DFT results

According to r²SCAN, monoclinic Pt4Mn2Mg3Sr3O18 [C2/m] (remark: the magnetic order is undecided) has a site magnetic moment (max.) of 2.63 Bohr magnetons, a μ_0M_s of 0.17 T and an energy by which FM order is favored over the best competing order of -1 meV per magnetic atom. According to r²SCAN+rVV10, tetragonal V2ZnK2O7 [P-42_1m] has a compression modulus of 45 GPa. According to r²SCAN, with independent particles, cubic Ir2HfMg [Fm-3m] has an Im(ñ) of the film at 365 nm of 1.71 and a refractive index n of the film at 365 nm of 2.60. At the HSE06+D3 level, β-TeO2 [Pbca] shows a computed smallest valence-to-conduction band separation at the same k-point of 3.93 eV, a computed E_gap with SO coupling of 3.83 eV, a ρ of 5.86 g/cm^3 and a formation energy ΔEcp relative to the most competing phases of 10 meV per atom. In the lab, it shows an optical gap of 3.7 eV (optical absorption) and a density of 5.91 g/cm³ (orthorhombic, 273 K).